Sm3NiGaS7 (P63): theory against experiment

Lattice constant a
- calculated, PBE: 9.744 Å
- expt.: 9.68 Å (powder XRD)

Lattice constant c
- calculated, PBE: 6.218 Å
- expt.: 6.093 Å (powder XRD)